Simulation summary

DFT-PBEsol run on HfWN (#129) finished: atomic volume = 13.0 Å³ per atom
DFT-r2SCAN run on Sc4GaN5 (#119) finished: bulk modulus = 154 GPa
DFT-r2SCAN run on Sr3PbO4 (#221) finished: hole effective mass (harmonic mean over directions) = 0.186 m_0
DFT-PBEsol run on BaYAlO4 (I4mm) finished: calculated bandgap energy = 3.01 eV
HSE12s run on TaMo3Ni2Co2 (Fmm2), on the lattice of TaMo3Rh2Co2 finished: calculated bandgap energy = 0.00 eV
HISS run on C10H9NO2 (P21) finished: calculated bandgap energy = 4.26 eV
PBEsol+DMFT run on Y2Rh5P2 (#123) finished: largest screened d-shell local moment in the paramagnetic phase = 0.085 μB, instantaneous d-shell moment (maximum over sites) = 1.201 μB, mass enhancement factor = 1.109
DFT-PBEsol run on GdCoGe3 (#107) finished: heat of formation = -0.63 eV atom⁻¹
optB88-vdW run on TaRhCu4 (#216) finished: bulk modulus = 207 GPa
optB88-vdW run on Mg2Sc2Pd3Pt9 (#139) finished: density of states N(E) averaged over approximately E_F ± 0.4 eV = 0.794 states/eV per atom
r2SCAN+rVV10 run on HfZrSnTe6 (#156), biaxially strained by +0.8% in the (11-20) plane finished: relative change in the (11-20) interplanar spacing = -0.330 %
DFT-r2SCAN run on Ti2Fe2Rh2GaAl (#115) finished: G_VRH = 128.2 GPa, E_VRH = 320.6 GPa, elastic stiffness c11 = 386.3 GPa, elastic stiffness c12 = 124.1 GPa, elastic stiffness c13 = 131.8 GPa
GW (G₀W₀@r2SCAN) run on Ga2TeSe (#156), P3m1-ordered, unlike-pair fraction 33% finished: calculated bandgap energy = 1.28 eV [lab value: GaTe0.5Se0.5 (alloy, monoclinic, C2/m): band gap 1.8 eV (nanostructure, photoluminescence)]
PET-OMAD-S (machine-learned potential) run on Al4NP2Sb (#38), Pm-ordered, unlike-pair fraction 62% finished: E_rel (reference: Pm ordering, 46% unlike pairs) = 25.57 meV/atom
DFT-r2SCAN run on Cd3ZnSe3Te (Pm) finished: hole effective mass (harmonic mean over directions) = 0.269 m_0
HSE12 run on trizinc dinitride (#194) finished: calculated bandgap energy = 0.97 eV [lab value: Zn3N2 (anti-bixbyite, Ia-3): optical gap 1.49 eV (direct; sputtered polycrystalline film with about 5 at.% oxygen, Tauc plot)]
PET-OMAD-S (machine-learned potential) run on BiSbSeTe2 (C2) finished: softest optical mode frequency at q = 0 (negative if unstable) = 30.47 cm-1
DFT-r2SCAN run on BaNi4O8 (#166) finished: atomic volume = 13.6 Å³ per atom
DFT-r2SCAN run on EuCo4P3 (#123), biaxially strained by -1% in the (001) plane finished: net spin moment = 0.86 Bohr magnetons per atom
DFT-r2SCAN run on Ca3SeO6 (#148) finished: bulk modulus = 126 GPa
SCAN+rVV10 run on Ba2AgAuIn (#44) (remark: doubtful: it includes the strain energy of another functional's geometry) finished: E − E(Pmmm ordering) = -4.644 meV/atom
DFT-PBEsol run on Re5Fe (Cmmm) finished: spin polarisation of the electronic states near the Fermi level = -5.18 %, G_VRH = 175.8 GPa, E_VRH = 454.4 GPa, Poisson's ratio (Voigt–Reuss–Hill average) = 0.292, longitudinal sound velocity v_l (polycrystalline) = 5.516 km s⁻¹, transverse wave speed c_T in a polycrystalline solid = 2.990 km s⁻¹
SevenNet-0 (machine-learned potential) run on Ba5As2OSe (#123) (remark: without LO-TO splitting) finished: highest phonon wavenumber at q = 0 (without LO–TO splitting) = 283 cm-1
DFT-HSE06 run on Sc2RuAu (#225), at the lattice parameters of Sc2RuPd finished: density of states N(E) averaged over approximately E_F ± 0.2 eV = 0.455 states/eV per atom, mean magnitude of the group velocity on the Fermi surface = 7.276 10⁵ m/s
DFT-r2SCAN run on Sr2AuAl (#160) finished: density of states N(E) averaged over approximately E_F ± 0.2 eV = 0.777 states/eV per atom, mean magnitude of the group velocity on the Fermi surface = 3.998 10⁵ m/s
DFT-HSE06 run on Sn2SiSe3S (#9) finished: E_rel (reference: Cm ordering, 56% unlike pairs) = -8.608 meV/atom
DFT-HSE06 run on Cr2P (Fm-3m) finished: net spin moment = 2.31 Bohr magnetons per atom
vdW-DF-cx run on BAl3P2As2 (#35) finished: atomic volume = 19.7 Å³ per atom
MS-B86bl run on Co2FeNi6 (#12) finished: net spin moment = 1.16 Bohr magnetons per atom
TPSS run on Ti2InSi (#123) finished: calculated bandgap energy = 0.00 eV
DFT (LDA) run on Ti3Mo5 (#123), biaxially strained by +2.4% in the (110) plane finished: density of states N(E) averaged over approximately E_F ± 0.2 eV = 1.073 states/eV per atom
HSEsol run on Pb2TiSnO6 (#225) finished: calculated E_g (direct) = 3.676 eV